First-principles data

When AgScSe2 in P212121 is calculated with HSE06, the computed band gap Eg is 1.67 eV.
We ran r2SCAN on Ti2NbPd in P4/mmm, tetragonal and found that its E_f is -0.32 eV atom⁻¹.
We ran HSE06 on K2NiF4-type Ca2GeO4 and found that its computed band gap Eg is 5.09 eV.
We ran r2SCAN on PuNi3-type YIr3 (remark: the crystal is unstable) and found that its reaction energy for release of solid Y is 2.57 eV per Y atom.
We ran an independent-particle absorption spectrum (r2SCAN, shifted to G0W0's gap) on rutile GeO2 (gap: G0W0, wavelength: 589, thickness: 500) and found that its computed absorption onset relative to the band gap is 0.83 eV, its real part of the complex refractive index at 589 nm is 1.90 and its birefringence at 589 nm is 0.073. Experimentally, it has a refractive index of 2.05 (tetragonal, rutile). Experimentally, GeO2 (hexagonal, P3121) has a size of the birefringence of 0.04.
When CuMg2AlSe4 in I-42m, tetragonal is calculated with r2SCAN, the atomic volume is 23.8 Å3/atom.
When SrLaMgTaO6 in Pc, monoclinic is calculated with r2SCAN, the G is 83 GPa and the elastic modulus (E) is 210 GPa.
We ran r2SCAN on BiCuOSe in P4/nmm and found that its E_f is -0.72 eV atom⁻¹.
When zinc-blende GaBi is calculated with the relaxation of a second structure type (r2SCAN+rVV10), the computed Kohn–Sham gap of the NaCl-type polymorph relative to the original structure is 0.00 eV and the volume change on transformation to the rock-salt structure is -18.6 %.
We ran r2SCAN on alpha-PbO2 in Pbcn, orthorhombic (spin-paired calculation) and found that its E_f is -0.95 eV atom⁻¹. Measurements on PbO2 (α, Pbcn) find a formation enthalpy of -63.2 kcal/mol (298 K).
When BiGeSe in C2/m, monoclinic is calculated with r2SCAN+rVV10, the G is 12 GPa and the elastic modulus (E) is 32 GPa.
When Mg2Cd3TeS4 in Cmc21, orthorhombic is calculated with HSE06, the computed smallest valence-to-conduction band separation at the same k-point is 2.53 eV.
When ZrSnO4 in Cmmm, orthorhombic is calculated with HSE06, the computed smallest valence-to-conduction band separation at the same k-point is 3.96 eV, the volumetric mass density is 6.10 g/cm^3 and the energy relative to competing phases is 35 meV atom⁻¹.
We ran r2SCAN on the (100) surface of SrAlSiN3 in P21 and found that its ionization potential is 3.60 eV.
We ran r2SCAN on ScGa in Cmcm, orthorhombic and found that its E_f is -0.68 eV atom⁻¹.
We ran PBEsol on cubic Laves phase LaRu2 and found that its atomic volume is 18.3 Å3/atom. Experiment gives it a volume of 19.05 Å³/atom (diffraction).
When double perovskite Sr2InTaO6 is calculated with r2SCAN+rVV10, the volumetric mass density is 7.08 g/cm^3, the energy relative to competing phases is -43 meV atom⁻¹ and the atomisation energy per atom is 6.24 eV atom⁻¹.
We ran r2SCAN on the AgCu2PS4 (010) surface in Pmn21, orthorhombic and found that its ionization potential is 5.34 eV.
When AgAlSeS in Pmm2, orthorhombic is calculated with r2SCAN+rVV10, the computed band gap Eg is 1.36 eV.
When ThRhSb in F-43m, cubic is calculated with r2SCAN, the compression modulus is 120 GPa.
We ran r2SCAN on the Mg4HgS5 (11-20) surface in R3m, rhombohedral and found that its surface energy is 0.57 J/m^2.
We ran r2SCAN+U on BaV3O8 in P21/m, monoclinic and found that its bipolar splitting energy is 0.00 eV.
When NdFe4Al8 in I4/mmm is calculated with r2SCAN, the G is 84 GPa and the elastic modulus (E) is 201 GPa.
When PrOs2 in Fd-3m, cubic is calculated with PBEsol, the ΔE(f → empty bands) in the Hubbard-I limit is 2.6 eV.